Calculated properties

Crystal	Space group	Case	observed	Method	Result
cubic ThRu<sub>3</sub>C	Pm-3m	-	-	r2SCAN	crystal density 12.18 g/cm3; energy relative to the most stable decomposition products -40 meV/atom; E<sub>coh</sub> 6.78 eV atom⁻¹; density of states at the Fermi level 0.38 per eV per atom
tetragonal ThCo<sub>2</sub>GeAs(001)	I4mm	-	-	RPBE	adsorption energy of intact N<sub>2</sub> (RPBE) -0.56 eV
ballistically displaced Hg in GaAs subjected to −2.5% strain	-	-	-	PBEsol with the dimer method	E<sub>a</sub> (return) 0.0853 eV
Pd3Rh/Rh(111) at +2% strain, 200 °C	-	-	-	RPBE harmonic vibrations	ν<sub>M</sub>–CO (atop) 487 cm^-1; wavenumber of the C–O stretching vibration of CO adsorbed atop 2016 cm^-1
triclinic Ac<sub>4</sub>Ir<sub>16</sub>B<sub>16</sub>H	P1	without spin polarization	-	r2SCAN	crystal density 14.19 g/cm3; E<sub>coh</sub> 6.75 eV atom⁻¹; density of states at the Fermi level 0.253 per eV per atom
tetragonal NpGa<sub>2</sub>Ge	P4/mmm	-	-	r2SCAN	crystal density 9.62 g/cm3; energy relative to the most stable decomposition products 24 meV/atom; E<sub>coh</sub> 3.91 eV atom⁻¹; density of states at the Fermi level 0.51 per eV per atom
orthorhombic La<sub>2</sub>RuPd	Amm2	-	-	r2SCAN	magnetic moment 0.00 μB per atom
Nb-doped WSe<sub>2</sub> (10^20.3 cm⁻³) grown at 1100 °C with an anion share of 0.9	-	-	-	our DFT code (r2SCAN)	log₁₀ of the hole density in cm⁻³ 20.30; acceptor binding energy 0.0823 eV; supersaturation Δμ -0.306 eV
trirutile magnesium antimonate	-	start: r²SCAN	optical gap 4.05 eV (the middle of three measurements from 3.86 to 4.3 eV, at an unstated temperature)	G0W0@r2SCAN	minimum direct G0W0 band gap (r2SCAN starting point) 3.95 eV; offset of the smallest direct gap above the band gap in G0W0 starting from r2SCAN 0.00 eV
trigonal Mg<sub>2</sub>CuAs<sub>2</sub>	P3m1	-	-	r2SCAN	crystal density 4.57 g/cm3; energy relative to the most stable decomposition products 99 meV/atom; E<sub>coh</sub> 3.05 eV atom⁻¹; density of states at the Fermi level 0.35 per eV per atom
tetragonal SrRu<sub>2</sub>Si<sub>2</sub>(001)	I4/mmm	another termination	-	PBE	γ<sub>surf</sub> 1.08 J/m²
trigonal KVTeO<sub>6</sub>	P3	-	-	r2SCAN	crystal density 3.88 g/cm3; E<sub>coh</sub> 4.57 eV atom⁻¹
Dy2Ru3Ge5	P4/mnc	-	-	r2SCAN	formation energy from the elements -0.68 eV atom⁻¹
Br|Si3Ge1|CH3 at +1% strain with 5×10¹² holes per cm²	-	-	-	VASP (PBE, rigid bands)	Stark-induced change in the band gap -131 meV
ThUTe2	P4/mmm	-	-	r2SCAN	volume 31.5 Å^3/atom
MgO: MgO with 1 C and 2 H added, and 1 Mg removed, in charge state +2, structure 1e2c2c	-	-	-	our DFT code (PBEsol)	E − E<sub>initial</sub> -6.48 eV